| crystal | symmetry | case | observed | method | result |
|---|---|---|---|---|---|
| rhombohedral Ga$_2$Al$_3$As$_3$Sb$_2$(11-20) | R3m, rhombohedral | 8.3 Å thin film | - | GGA-PBEsol | nearest-neighbor distance averaged over all atoms 2.508 angstrom; slab thickness between the outermost nuclei 7.332 angstrom; shortest interatomic distance 2.431 angstrom |
| α-CdSO4(100) slab | - | 13.2 Å thick | - | HSE06@PBE | electron affinity χ 4.4 eV |
| tetragonal Cu$_2$NF | P-4m2, tetragonal | neutral fluorine vacancy, supercell size: 32 atoms | - | GGA-PBE | average DOS within approximately ±0.4 eV of the Fermi level 0.376 states/eV per atom |
| cubic HfNi$_5$ | F-43m, cubic | - | a = 6.69 Å (fcc) | GGA-PBEsol | a-axis length 6.580 angstrom |
| epsilon-GaTe | - | atomically thin sheet, 2-layer-thick film | GaTe (C2/m): band gap 1.67 eV (nanostructure, 4 layers, room-temperature photoluminescence peak) | r2SCAN+rVV10 | theoretical band gap 1.1 eV |
| marcasite-type RuAs$_2$ | Pnnm, orthorhombic | neutral nitrogen in an interstitial position, supercell size: 24 atoms | - | rSCAN | total magnetic moment per cell 1 μB; largest local magnetic moment (spin contribution) 0.297 μB |
| CoPt2Al2 | Imm2 | (010) surface, 3.7 Å film | - | GGA-PBE | nearest-neighbor distance averaged over all atoms 2.417 angstrom; slab thickness between the outermost nuclei 2.989 angstrom; shortest interatomic distance 2.354 angstrom |
| alpha-LiAlO$_2$(11-20) | R-3m, rhombohedral | 4.2 Å thin film | - | GGA-PBE | ionisation energy 5.3 eV |
| trigonal InAlNSb(11-20) | P3m1, trigonal | 9.7 Å thin film | - | r2SCAN+D3(BJ) | theoretical band gap 0.0 eV |
| MnCoNi6 | P4/mmm | neutral Co vacancy, 32-atom cell | - | GGA-PBEsol | average DOS within approximately ±0.4 eV of the Fermi level 1.169 states/eV per atom; spin polarisation near the Fermi level -40.59 %; total magnetic moment per cell 33.67 μB; largest local magnetic moment (spin contribution) 3.116 μB |
| α-quartz SiO2 | P3221 | - | optical gap 9.65 eV (low-loss EELS onset) | HSE06@PBE | theoretical band gap 7.7 eV |
| orthorhombic TiO$_2$(010) | Pnma, orthorhombic | 7.4 Å thin film | TiO2 (rutile, P42/mnm): mean surface energy 2.2 J/m² (calorimetry) | LDA | surface energy 0.6 J m-2 |
| 6H-ZnS(10-10) | - | 4.4 Å thin film | ZnS (phase not stated): electron affinity 3.8 eV | LDA | electron affinity χ 4.6 eV |
| cubic antiperovskite K$_3$AuO | - | - | - | MACE-MPA-0 (machine-learned potential) | formation energy per atom -0.8 eV per atom |
| Sn3ZnO4 | P-1 | - | - | PBE+D3(BJ) | theoretical largest E$_g$ near the Fermi energy 0.989 eV; theoretical E$_{gap}$ (HOMO-LUMO) 0.989 eV |
| CaAg | Cmcm | (010) surface, 22.8 Å film | - | PET-MAD-S 1.6 (machine-learned potential) | surface energy 0.5 J m-2 |
| monoclinic ordered Sc$_{0.8}$Al$_{0.2}$N(100) | C2/m, monoclinic | 13.6 Å thin film | - | GGA-PBE | nearest-neighbor distance averaged over all atoms 2.096 angstrom; slab thickness between the outermost nuclei 12.28 angstrom; shortest interatomic distance 1.886 angstrom |
| Hf$_3$ZrSe$_5$S$_3$ | - | atomically thin sheet | - | GGA-PBE | hole eff. mass (directional harmonic avg.) 0.191 m₀; E$_{mix}$ (reference: Hf$_3$ZrS$_8$ and Hf$_3$ZrSe$_8$ sheets of the same type) 0.333 meV per atom |
| monoclinic ZrO$_2$(010) | P2$_1$/c, monoclinic | 5.2 Å thin film | ZrO2 (monoclinic, P21/c): mean surface energy 1.9 J/m² (surface enthalpy, derived from calorimetric data) | rigid-ion Morse (force field) | surface energy 3.8 J m-2 |
| wurtzite ZnSe(10-10) | P6$_3$mc, hexagonal | 13.8 Å thin film | bulk ZnSe (wurtzite, P63mc): band gap 2.8 eV | HSE06@PBE | theoretical min. direct gap 2.687 eV |
| orthorhombic PtAgCuZn | Pmm2, orthorhombic | neutral zinc vacancy, supercell size: 32 atoms | - | r2SCAN+SOC | average DOS within approximately ±0.4 eV of the Fermi level 0.339 states/eV per atom |
| monoclinic ordered Sr$_{0.6}$Ca$_{0.4}$O | C2/m, monoclinic | barium substituting for strontium (site 2 of 2), 1 of 9 replaced | - | HSE06@PBE | theoretical largest E$_g$ near the Fermi energy 4.929 eV; theoretical E$_{gap}$ (HOMO-LUMO) 4.929 eV |
| monoclinic Al$_7$GaTe$_3$Se$_3$S$_2$ | Pm, monoclinic | - | - | r2SCAN+D3(BJ) | electron effective mass m* 0.58 m₀ |
| InN | F-43m | - | InN (P63mc): volume 15.39 Å³/atom (diffraction) | GFN1-xTB (tight binding) | cell volume per atom 17 Å³ per atom |